crystal; space group; system; measured; functional; remark; result
Cs2Sn2Cl3Br3; #38; -; -; SCAN; doubtful: it includes the strain energy of another functional's geometry; heat of formation -1.5 eV atom⁻¹
ZrTiN2Cl2; Pmm2; sheet, 3 layers; -; MACE-MPA-0+D3(BJ) (machine-learned potential); -; cleaving energy 0.3 J/m^2
karrooite (MgTi2O5); -; -; formation enthalpy -2509 kJ/mol (298 K, NIST-JANAF thermochemical tables); WC; doubtful: it includes the strain energy of another functional's geometry; heat of formation -3.1 eV atom⁻¹
alpha-W; -; (110) surface, thickness t = 4.5 Å; -; GGA-PBEsol; -; electronic density of states near the Fermi level (within about 0.2 eV) 0.967 states/eV per atom
ScInO3; #148; (0001) surface, thickness t = 14.3 Å; -; HSEsol; -; calculated E_gap 4.4 eV
ScInN2; #123; (110) surface, thickness t = 9.1 Å; -; r²SCAN; -; CBM depth below vacuum 3.5 eV
RuNiSi2; Pmn21; (100) surface, 7.5 Å film; -; r²SCAN; -; surface energy 2.2 J/m^2
CdCl2-type NiI2; R-3m; neutral I vacancy, 24-atom cell; -; rev-vdW-DF2; -; "mean outward NN displacement Δr around the defect 0.208 Å; largest displacement of a host atom 0.209 Å"
Sc2CO; R-3m; (10-10) surface, 4.6 Å film; -; SevenNet-l3i5 (machine-learned potential); -; surface energy 2.0 J/m^2
GeSi3; #6; -; -; r²SCAN; -; "lattice parameter a 6.721 Å; b lattice parameter 3.883 Å; c 9.505 Å"
ReCoP; #62; (010) surface, thickness t = 5.7 Å; -; PET-OMat-S (machine-learned potential); -; surface energy 2.2 J/m^2
HgZnSSe; #156; antimony atom occupying a selenium lattice site (SbSe), 1 of 9 replaced; -; PBE0; -; "calculated width of the largest electronic gap close to EF 1.039 eV; calculated energy gap between occupied and unoccupied states 1.039 eV; max. atomic spin moment ms 0.219 μ_B"